According to RPBE, double perovskite barium iron molybdenum oxide [Fm3̄m] has a density of states within about 0.4 eV of the Fermi level of 0.215 states/eV per atom, a spin polarisation near the Fermi level of -96.96 % and a largest spin moment on one atom of 3.703 μB. In experiments on it, the ordered moment is 4.1 μB (for Fe, 10 K, neutron powder diffraction).